Computed values

orthorhombic Rb2CoAs2 in #63 | PBE | a 6.986 angstrom | lattice parameter b 15.25 angstrom | c-axis lattice parameter 5.685 angstrom
hexagonal GaCrP in #189 | PBEsol | a 6.351 angstrom | c-axis lattice parameter 3.289 angstrom | mass per unit volume 6.622 g/cm3 | ⟨d_NN⟩ 2.399 angstrom | shortest bond length from Cr to its first coordination sphere 2.350 angstrom | maximum first-shell Cr–neighbour separation r_max 2.367 angstrom
rhombohedral HfZr2Nb2N5 in #160, +0.8% equibiaxial strain in (0001) | r2SCAN | a 3.212 angstrom | c-axis lattice parameter 38.64 angstrom | mass per unit volume 8.902 g/cm3 | ⟨d_NN⟩ 2.242 angstrom | strain perpendicular to the (0001) plane -0.806 %
orthorhombic NaLiC2 in #44 | PBE (remark: doubtful) | a 4.041 angstrom | shortest bond length from Li to its first coordination sphere 2.317 angstrom | maximum first-shell Li–neighbour separation r_max 2.317 angstrom
trigonal TaSi4C5 in #156, -0.75% equibiaxial strain in (0001) | r2SCAN | a 3.114 angstrom | c-axis lattice parameter 13.11 angstrom | mass per unit volume 5.330 g/cm3 | ⟨d_NN⟩ 1.903 angstrom | shortest bond length from Ta to its first coordination sphere 2.027 angstrom | maximum first-shell Ta–neighbour separation r_max 2.162 angstrom
tetragonal AgCu11Al4 in #115, at p = 9 GPa | PBE | a 3.617 angstrom | c-axis lattice parameter 14.96 angstrom | mass per unit volume 7.762 g/cm3 | ⟨d_NN⟩ 2.558 angstrom | shortest bond length from Ag to its first coordination sphere 2.558 angstrom | maximum first-shell Ag–neighbour separation r_max 2.694 angstrom
monoclinic Sn4S2TeSe in #6, -2.4% equibiaxial strain in (001) | rVV10 | a 4.586 angstrom | lattice parameter b 4.123 angstrom | c-axis lattice parameter 11.88 angstrom | mass per unit volume 5.511 g/cm3 | ⟨d_NN⟩ 2.748 angstrom | shortest bond length from S to its first coordination sphere 2.694 angstrom
α-manganese sulfate, -0.75% equibiaxial strain in (100) | PBE | a 5.350 angstrom | lattice parameter b 8.116 angstrom | c-axis lattice parameter 6.871 angstrom | mass per unit volume 3.362 g/cm3 | ⟨d_NN⟩ 1.589 angstrom | shortest bond length from S to its first coordination sphere 1.473 angstrom [experiment: MnSO4 (Cmcm): a = 5.267, b = 8.046, c = 6.848 Å (diffraction, on the paper's own axes); unstrained MnSO4 (α, Cmcm): density = 3.47 g/cm³ (X-ray density, from lattice constants)]
rhombohedral Nb2CN in #166, +2.4% equibiaxial strain in (0001) | LDA | a 3.184 angstrom | c-axis lattice parameter 29.74 angstrom | mass per unit volume 8.084 g/cm3 | ⟨d_NN⟩ 2.207 angstrom | shortest bond length from Nb to its first coordination sphere 2.197 angstrom | maximum first-shell Nb–neighbour separation r_max 2.234 angstrom
orthorhombic PtNi5 in #47, [001] axis strained uniaxially by -3% | PBE | a 2.602 angstrom | lattice parameter b 3.604 angstrom | c-axis lattice parameter 7.471 angstrom | mass per unit volume 11.58 g/cm3 | ⟨d_NN⟩ 2.415 angstrom | shortest bond length from Pt to its first coordination sphere 2.550 angstrom
Cs2CuNbSe4 in Fddd, +3% uniaxial strain along [001] | PBEsol | a 5.724 angstrom | lattice parameter b 14.30 angstrom | c-axis lattice parameter 25.92 angstrom | mass per unit volume 4.622 g/cm3 | ⟨d_NN⟩ 2.718 angstrom | shortest bond length from Se to its first coordination sphere 2.410 angstrom [experiment: Cs2CuNbSe4 (Fddd): a = 5.804, b = 14.486, c = 25.418 Å (293 K, diffraction, on the paper's own axes)]
MnAl2Pb3 in R-3c | PBE | a 5.907 angstrom | c-axis lattice parameter 29.51 angstrom